First-principles data

Formula; Space group; System; Theory; Result; experiment
Hg3S2; P-1; -; HSE06+D3; "theoretical direct gap Eg^dir 1.62 eV; theoretical SOC-corrected band gap 0.99 eV; mass density 9.22 g/cm³; formation energy ΔEcp relative to the most competing phases 36 meV per atom"; -
WTa3C2; P3m1; -; r²SCAN; magnetization M 0.00 μB/atom; -
CuGd2RbS4; Cmcm; -; r2SCAN+rVV10; "largest atomic magnetic moment 6.95 Bohr magnetons; magnetization 0.00 T; energy of the lowest non-ferromagnetic order relative to the ferromagnetic state -4 meV per magnetic atom"; -
Ca2YF7; Immm; -; r²SCAN; magnetization M 0.00 μB/atom; -
Al2CoAc2O7; P-42_1m; -; r2SCAN+U; magnetization M 0.00 μB/atom; -
TaTiLuO6; Pna2_1; start: r²SCAN; G₀W₀@r2SCAN; "G0W0-corrected r2SCAN minimum direct band gap 5.72 eV; G₀W₀/r²SCAN gap difference Eg(direct) − Eg(fundamental) 0.02 eV"; -
BiLuO3; Pnma; -; r²SCAN; "mass density 9.96 g/cm³; formation energy ΔEcp relative to the most competing phases 35 meV per atom; cohesive energy of the solid 5.56 eV per atom"; -
CuBr; Cmme; -; HSE06+D3; magnetization M 0.00 μB/atom; -
Cr2NaCl6; P1; -; r2SCAN+U; magnetization M 0.78 μB/atom; -
K28Rb9Cl37; P-4m2; -; r²SCAN; magnetization M 0.00 μB/atom; -
EuRuGa2; Cmcm; -; r2SCAN+U, with Eu²⁺ and U = 5 eV; "energy position of the first unoccupied 4f state from r²SCAN+U 8.9 eV; position of the highest occupied 4f level (r2SCAN+U) -1.2 eV"; -
Ni3LiB2; P6_222; -; r²SCAN; bulk elastic modulus 195 GPa; -
Ti2NCl2 MXene; -; -; rev-vdW-DF2; "mass density 3.96 g/cm³; formation energy ΔEcp relative to the most competing phases -46 meV per atom; DOS(EF) 0.30 per eV per atom"; -
BaRhF8; P-1; -; r²SCAN; magnetization M 0.30 μB/atom; -
Ga4Np; Imma; -; r²SCAN; "mass density 9.05 g/cm³; cohesive energy of the solid 3.52 eV per atom"; -
ZrNb2B2; P4/mbm; -; r²SCAN; "mass density 7.43 g/cm³; formation energy ΔEcp relative to the most competing phases 118 meV per atom; cohesive energy of the solid 6.76 eV per atom; DOS(EF) 0.51 per eV per atom"; -
W3BP2; Cmcm; -; GGA-PBE; "mass density 13.01 g/cm³; formation energy ΔEcp relative to the most competing phases 100 meV per atom; cohesive energy of the solid 6.70 eV per atom; DOS(EF) 0.40 per eV per atom"; -
ZrCoGe; P4/nmm; no spin; r²SCAN; volume per atom 15.6 Å³ per atom; -
CaThN2; I41/amd; -; r²SCAN; "mass density 7.44 g/cm³; formation energy ΔEcp relative to the most competing phases -172 meV per atom; cohesive energy of the solid 6.04 eV per atom"; -
Be4KSbO7; F-43m; -; r²SCAN; magnetization M 0.00 μB/atom; -
AlMg2BiO6; R3; -; r²SCAN; magnetization M 0.00 μB/atom; -
HgSc2Se4; Fd-3m; -; r2SCAN+rVV10; volume per atom 25.4 Å³ per atom; -
ReAgBa2O6; Fm-3m; -; DD-r2SCANH with spin-orbit coupling; difference between the lowest direct and fundamental band gaps (E_dir − Eg) in DD-r2SCANH 0.09 eV; -
ludlockite Fe4PbAs10O22; -; -; r2SCAN+U+rVV10; volume per atom 14.7 Å³ per atom; volume = 15.02 Å³/atom (diffraction)